Calculated properties

| Compound | Symmetry | System | Functional | Result | experimental value |
|---|---|---|---|---|---|
| TlCl | No. 63 | - | rev-vdW-DF2 | cell volume per atom 30.4 Å³/atom | TlCl (Pm-3m): volume 29.68 Å³/atom (diffraction) |
| LiAlI₄ | No. 31 | - | r²SCAN+rVV10 | cell volume per atom 36.1 Å³/atom | - |
| CsPd₅PbS₂ | No. 123 | - | PBEsol, from the Fermi surface | mean free-carrier plasma frequency ωpl 2.77 eV | - |
| ε-MoO₃ | - | - | r²SCAN+rVV10 | ε(0) 15.6 | MoO3 (Pnma): static permittivity 17 (at 1 kHz) |
| PaWBeB | P212121 | - | r²SCAN, from the Fermi surface | mean free-carrier plasma frequency ωpl 2.02 eV | - |
| rhombohedral BiI₃ | - | - | derived from a calculation of effective masses (r²SCAN on HSE06+D3's structure, without spin-orbit coupling) | ⟨m*⟩(heavier carrier)/⟨m*⟩(lighter carrier) in r2SCAN 1.98 | - |
| TaVRe₂ | No. 225 | - | r2SCAN meta-GGA | computed energy band gap 0.00 eV | - |
| KNi₃Bi₅ | No. 183 | - | r2SCAN meta-GGA | ρ 8.64 g/cc; energy above the convex hull of competing phases 29 meV/atom; cohesive energy of the solid 3.00 eV per atom; density of states at the Fermi level 0.27 per eV per atom | - |
| Rb₂NaTlF₆ | No. 225 | - | HSE06 hybrid DFT | computed energy band gap 5.68 eV | - |
| half-Heusler MgPtSb | F-43m | wavelength: 633, thickness: 10 | DFT (PBEsol) | smallest principal plasma frequency ħω_p 6.11 eV; 633 nm reflectivity 32 %; −ε′/ε″ (633 nm) 0.19; L* value 56; a* 10; colour coordinate b* -16 | - |
| K2SiP2 | Ibam | - | r²SCAN+rVV10 | formation energy per atom -0.61 eV per atom | - |
| NeIn | P-3m1 | - | rev-vdW-DF2 | cell volume per atom 27.3 Å³/atom | - |
| Li₈As₂Te | No. 71 | - | G0W0 with spin-orbit coupling | computed energy band gap 2.30 eV | - |
| Ti₂CS | No. 194 | - | DFT (PBEsol) | phonon-limited (1/ρ)(dρ/dT) at T = 300 K 0.48 % per K | - |
| BaSrMgTeO6 | F-43m | - | r²SCAN, averaged at 300 K | average hole effective mass 2.034 m_e | - |
| LaBeBO₄ | No. 82 | - | at 0 K, r²SCAN | max. clamped EO coefficient rij 3.46 pm/V; constant-strain EO figure of merit n³r in the most favorable direction 22.8 pm/V; maximum clamped n³r/ε (ε along the applied field) 1.84 pm/V | - |